[HSE] TiCu₃LiS₄ (P-43m), at the r2SCAN geometry: computed band gap Eg = 2.6 eV; vs expt.: band gap 2.23 eV (powder, diffuse reflectance)
[r2SCAN0] erbium phosphate (ErPO₄) (I4₁/amd) (remark: 4f levels left out): computed band gap Eg = 9.4 eV
[an optimally tuned hybrid with spin-orbit coupling] AuTeI (P2₁/c), structure from r2SCAN with the rVV10 vdW correction: computed band gap Eg = 1.3 eV; vs expt.: optical gap 0.9 eV (approximate value, spectral reflectance)
[PBEsol with ACBN0's U's] demicheleite-(Cl) (bismuth sulfochloride) (Pnma), structure from r2SCAN with the rVV10 vdW correction: computed band gap Eg = 2.0 eV; vs expt.: band gap 1.89 eV (experimental value quoted from Springer Materials)
[HSEsol] CsGeB₃O₇ (Pna2₁): computed band gap Eg = 6.7 eV; vs expt.: band gap 5.76 eV
[an optimally tuned hybrid with spin-orbit coupling] InPS₄ (I-4), at the r2SCAN geometry: computed band gap Eg = 4.1 eV; vs expt.: band gap 3.44 eV
[SCAN] magnesium indium sulfide (MgIn₂S₄) (Imma): computed band gap Eg = 1.5 eV
[G₀W₀@r2SCAN] δ-yttrium sulfide, at the r2SCAN geometry: computed band gap Eg = 2.9 eV; vs expt.: band gap 2.58 eV (monoclinic)